Compound  Space group  Case  Functional  Remark  Result  observed
monoclinic Y₄In₄AlGaN₁₀  Pm  -  GGA-PBEsol  -  V/N 12.5 Å³/atom  -
orthorhombic Sr₂CaTi₃O₉  Cmmm  -  LDA  -  mass density 4.899 g/cm³; mean NN distance 2.076 Å; a 5.439 Å; unit cell dimension b 16.30 Å; cell parameter along the c axis 3.845 Å; Ti-site bond length averaged over the 6 nearest neighbours 1.922 Å  -
ordered SnS₁.₂₅Se₀.₇₅  -  two-dimensional (2D) nanosheet, +0.5% uniaxial strain in its plane, at right angles to a shortest lattice vector  HSEsol  doubtful  CBM depth below vacuum 4.94 eV  -
L12 PtNi₃  Pm-3m  on the lattice of PtCu3  GGA-PBEsol  -  net spin moment 0.65 μB/atom  unstrained PtNi3 (Cu3Au type, Pm-3m): saturation moment per atom 0.415 μB (0 K, ordered state)
AlGa3O6  Cm  -  HSE06@PBE  -  computed E_g^dir 4.525 eV  Al0.5Ga1.5O3 (alloy, monoclinic beta, C2/m): band gap 5.15 eV (film, XPS energy loss onset)
cubic Pt₂MnGa  Fm-3m  -  GGA-PBEsol  -  net spin moment 1.01 μB/atom  -
tetragonal Ca₂Pb₃Sn₃  P-4m2  -1.5% biaxial strain in the (001) plane  GGA-PBEsol  -  energy relative to the unstrained structure 2.106 meV atom⁻¹; direction-averaged in-plane stress σ_ip (positive for tension) -0.837 GPa  -
CsRb3Au4  Im-3m  -  LDA  -  computed bandgap 0.00 eV  -
hexagonal NaSrP  P-62m  -0.5% biaxial strain in the (0001) plane  PET-MAD-S 1.6 (machine-learned potential)  -  energy relative to the unstrained structure 0.332 meV atom⁻¹; direction-averaged in-plane stress σ_ip (positive for tension) -0.423 GPa  -
trigonal Ge₂Y₂Te₅  P-3m1  -  rVV10  -  directionally averaged hole effective mass (harmonic mean) 1.235 m0  -
LiMnS2  R-3m  -  GGA-PBE  not the ground state  density of states within about 0.2 eV of the Fermi energy 0.443 states/eV per atom; ⟨v_F⟩ 3.385 10⁵ m/s; spin polarization around the Fermi energy 82.48 %; highest spin moment of any atom 3.655 μ_B  -
PbGeSi  Imma  on the lattice of SnGeSi  RPBE  -  density of states within about 0.2 eV of the Fermi energy 0.173 states/eV per atom  -